3R-gallium(II) selenide, two-dimensional (2D) nanosheet, 1 ML / HSE06@PBE / CBM depth below vacuum 3.46 eV [experiment: GaSe (phase not stated): electron affinity 3.35 eV]
trigonal SnO₂ (stannic oxide) in P3₂21, (0001) facet, 8.3 Å thick layer / SCAN / CBM depth below vacuum 5.57 eV [experiment: SnO2 (rutile, P42/mnm): electron affinity 4.5 eV (approximate, from conduction band minimum versus vacuum)]
rhombohedral ordered In₀.₈Ga₀.₂As₀.₄Sb₀.₆(11-20) slab in R3m, 9.0 Å thick layer / LAK / CBM depth below vacuum 3.92 eV
orthorhombic ordered Hf₀.₅Zr₀.₅O₂(100) slab in Cmmm, 13.8 Å thick layer / HSE06@PBE / CBM depth below vacuum 2.94 eV
wurtzite cadmium(II) telluride(10-10) slab in P6₃mc, 12.1 Å thick layer / LDA / CBM depth below vacuum 4.51 eV [experiment: CdTe (cubic, F-43m): electron affinity 4.28 eV]
HgZnSeTe in P3m1, (11-20) surface, 6.5 Å film / LAK / CBM depth below vacuum 4.01 eV
zinc-blende cadmium(II) selenide(110) slab, 13.2 Å thick layer / PBE / CBM depth below vacuum 4.59 eV [experiment: CdSe (P63mc): electron affinity 4.95 eV (approximate value)]
InAlN2 in I-42d, (110) surface, 6.6 Å film / HSE06 / CBM depth below vacuum 3.88 eV
orthorhombic Cd₃S₂Se(010) slab in Imm2, 18.8 Å thick layer / optB86b-vdW / CBM depth below vacuum 4.85 eV
chalcopyrite CuGaSe2 in I-42d, (110) surface, 7.9 Å film / PBEsol / CBM depth below vacuum 4.07 eV [experiment: CuGaSe2 (I-42d): electron affinity 4 eV]
orthorhombic Si₂CGe(110) slab in Pmc2₁, 6.0 Å thick layer / PBE+D3 / CBM depth below vacuum 4.47 eV
cubic AlN (aluminium nitride) in F-43m, (110) facet, 7.7 Å thick layer / r2SCAN / CBM depth below vacuum 2.79 eV [experiment: AlN (phase not stated): electron affinity 1.9 eV (clean surface, approximate)]
ilmenite-type magnesium metagermanate(0001) slab in R-3, 18.6 Å thick layer / LDA / CBM depth below vacuum 2.75 eV
orthorhombic ordered Hf₀.₂₅Zr₀.₅Ti₀.₂₅S₂ in Amm2, two-dimensional (2D) nanosheet, 1 ML / PBE+D3(BJ) / CBM depth below vacuum 5.64 eV
rhombohedral ordered Ge₀.₂₅Si₀.₇₅(11-20) slab in R3m, slab thickness 5.8 Å, H-passivated / HSE06@PBE / CBM depth below vacuum 3.02 eV
HfSSe, two-dimensional (2D) nanosheet / PW91 / CBM depth below vacuum 5.02 eV
orthorhombic MgZn₂O₃(010) slab in Imm2, 14.5 Å thick layer / HSE06@PBE / CBM depth below vacuum 4.22 eV
monoclinic ordered HfS₁.₅Se₀.₅ in Cm, two-dimensional (2D) nanosheet, number of layers: 2 / LDA (remark: doubtful) / CBM depth below vacuum 5.46 eV
rhombohedral BiSbSe₂Te in R3m, two-dimensional (2D) nanosheet, number of layers: 3 / HSE03 (remark: doubtful: the run may have ended in a false, metastable or unconverged electronic or spin state) / CBM depth below vacuum 4.85 eV
LiZnP (lithium zinc phosphide), thin (110)-oriented layer, approx. thickness 8 Å, Cu instead of the outermost Li / r2SCAN / CBM depth below vacuum 3.72 eV
orthorhombic TiO₂ (titania) in Pnma, (010) facet, 3.8 Å thick layer / HSE06 / CBM depth below vacuum 3.70 eV [experiment: TiO2 (phase not stated): electron affinity 4.1 eV (from conduction band minimum versus vacuum)]
zinc-blende aluminium phosphide(110) slab, 3.9 Å thick layer / TPSS / CBM depth below vacuum 3.66 eV
α-germanium monoselenide, two-dimensional (2D) nanosheet, 1 ML / LDA / CBM depth below vacuum 3.69 eV [experiment: GeSe (Pnma): electron affinity 4.27 eV (ionisation energy less the band gap)]
A-type yttrium(III) oxide(11-20) slab in P-3m1, 7.3 Å thick layer / PBEsol / CBM depth below vacuum 1.57 eV [experiment: Y2O3 (Ia-3): electron affinity 1.84 eV]
rhombohedral Hf₃S₅Se in R3, two-dimensional (2D) nanosheet, 1 ML / HSE06@PBE / CBM depth below vacuum 4.68 eV
tetragonal LiAlO₂ (lithium metaaluminate) in P4₁2₁2, (001) facet, 7.8 Å thick layer / HSE06 / CBM depth below vacuum 2.07 eV
ordered AlTe₀.₅Se₀.₅, two-dimensional (2D) nanosheet / r²SCAN+D4 / CBM depth below vacuum 3.62 eV
tetragonal ordered Zr₀.₅Ti₀.₅O₂(100) slab in I-4m2, 3.9 Å thick layer / HSE06 / CBM depth below vacuum 2.89 eV
monoclinic AgAlSSe(010) slab in Cc, 8.3 Å thick layer / PBE / CBM depth below vacuum 3.98 eV
cubic K2PtBr6 in Fm-3m, (111) surface, 18.3 Å film / SCAN / CBM depth below vacuum 4.95 eV
2H-WSSe, two-dimensional (2D) nanosheet, number of layers: 2 / r2SCAN (remark: doubtful) / CBM depth below vacuum 3.44 eV
orthorhombic Sb₂Se₃ (antimony(III) selenide) in Pnma, two-dimensional (2D) nanosheet, number of layers: 2 / PBE+rVV10L / CBM depth below vacuum 4.28 eV [experiment: Sb2Se3 (Pnma): electron affinity 4.15 eV]